Q: What does r²SCAN give for GaAlNBi [#25]?
A: The average volume per atom is 19.5 Å3/atom.

Task: estimate the PBE result for ordered Si2.5Ge0.5P4 [#6] (+3% (010) biaxial strain).
Answer: longest Ge–neighbour distance in the first coordination sphere 2.435 angstrom and relative change in the (010) interplanar spacing -0.883 %

Task: estimate the PBE result for Ge3C [P21/m].
Answer: formation energy per atom 0.83 eV/atom

Q: What does PET-OMat-S (machine-learned potential) give for ordered Hf0.5Zr0.5N [#187]?
A: The Hill-averaged shear modulus G_H is 140.7 GPa, the VRH Young's modulus is 352.5 GPa, the C11 is 450.7 GPa, the C12 is 143.1 GPa, the C13 is 117.3 GPa and the C33 is 479.6 GPa.

Q: What does PBEsol give for Rh5Ni [#187] (remark: doubtful)?
A: The volumetric mass density is 12.08 g/cc.

Task: estimate the PBEsol result for C15 Au2Pb (-2% (001) biaxial strain).
Answer: volumetric mass density 16.09 g/cc, mean nearest-neighbour distance 2.918 angstrom, shortest Au–X distance (X in the first shell) 2.755 angstrom, longest Au–neighbour distance in the first coordination sphere 2.824 angstrom and relative change in the (001) interplanar spacing 2.830 %

Task: estimate the WC result for Li2MgPb [#194].
Answer: average volume per atom 22.9 Å3/atom
As measured, Li2MgPb (Fm-3m) has a volume of 19.49 Å³/atom (diffraction).

Q: What does PBE give for Cu2PbO2 [C2/c] (remark: doubtful)?
A: The directionally averaged hole effective mass (harmonic mean) is 1.407 m0.

Q: What does PBEsol give for TlBiSe2 [#166]?
A: The formation energy per atom is -0.41 eV/atom.

Task: estimate the r2SCAN+rVV10 result for a two-dimensional crystal of TiBr2.
Answer: CBM depth below vacuum 4.26 eV

Task: estimate the PBE+D3(BJ) result for B4N3P [#187].
Answer: formation energy per atom -0.23 eV/atom

Q: What does PBE give for KCrP2S7 [C2]?
A: The average volume per atom is 25.2 Å3/atom.
When KCrP2S7 (C2) is measured, the volume is 23.16 Å³/atom (diffraction).

Q: What does HSE06 give for GePS3 [Pc]?
A: The calculated lowest direct bandgap is 2.973 eV.

Q: What does LDA give for a two-dimensional crystal of ordered Hg0.5Zn0.5Cl2?
A: The CBM depth below vacuum is 5.31 eV.

Task: estimate the PBEsol result for B4PAsSb2 [#8].
Answer: formation energy per atom 0.14 eV/atom

Q: What does PBE give for rock-salt SiC [Fm-3m] (+1% biaxial strain in the (001) plane)?
A: The average DOS within approximately ±0.2 eV of the Fermi level is 0.157 states/eV per atom, the average v_F is 4.960 10⁵ m/s, the strain energy E_s is 1.919 meV/atom and the ⟨σ_∥⟩ (tension positive) is 3.770 GPa.

Task: estimate the r²SCAN result for Hf2TiWSi8 [C222] (+1.12% shear strain between [001] and [100]).
Answer: average DOS within approximately ±0.4 eV of the Fermi level 0.285 states/eV per atom

Task: estimate the PET-OMat-S+D3(BJ) (machine-learned potential) result for rhombohedral MoS2 (at 0.5 gigapascals) (remark: without LO-TO splitting).
Answer: highest Γ-point phonon frequency 453 cm-1
In experiments on MoS2 (P63/mmc) at ambient pressure, the highest zone-centre phonon is 470 cm⁻¹ (300 K, infrared reflectivity).

Q: What does PBE give for NbWGeSi3 [#8]?
A: The average DOS within approximately ±0.2 eV of the Fermi level is 0.268 states/eV per atom.

Task: estimate the PBEsol result for Au3In2Sn [#12].
Answer: average volume per atom 20.9 Å3/atom

Q: What does PBEsol give for AuSn2Sb2 [#21] (uniaxial strain ∥ [100]: -1.5%)?
A: The average volume per atom is 25.4 Å3/atom.

Q: What does PBE give for LaTaO4 [#115]?
A: The directionally averaged hole effective mass (harmonic mean) is 8.544 m0.

Q: What does PBE give for ScCu2InO4 [#164] (uniaxial strain ∥ [1-100]: -1%)?
A: The calculated bandgap energy is 0.62 eV.

Task: estimate the MACE-MPA-0+D3(BJ) (machine-learned potential) result for ordered Mg0.5Zn0.5Se [#160].
Answer: bulk modulus K 56 GPa

Task: estimate the PBE result for In4Ga4P5As3 [Cm].
Answer: formation energy per atom -0.29 eV/atom

Task: estimate the PET-OMAD-S (machine-learned potential) result for In3P2As [Cm] (Cm order with 44% unlike pairs).
Answer: average volume per atom 26.3 Å3/atom

Q: What does PBEsol give for PbZnTe2 [#160]?
A: The electron band mass is 0.38 m0.

Task: estimate the rSCAN result for ZnPbPAs [#156] (using the ZnSnPAs cell parameters).
Answer: calculated bandgap energy 0.00 eV

Q: What does LDA give for InGaSe2 [P-3m1]?
A: The average volume per atom is 25.6 Å3/atom.

Q: What does PBEsol give for IrAgGa6 [P-6m2] (at 4 GPa)?
A: The average DOS within approximately ±0.2 eV of the Fermi level is 0.386 states/eV per atom.

Q: What does PBE give for NaZnCO3F [P-6m2]?
A: The average volume per atom is 11.8 Å3/atom.

Q: What does PBEsol give for MgCdZnO3 [P-3m1] (+2% biaxial strain in the (11-20) plane)?
A: The calculated bandgap energy is 0.79 eV.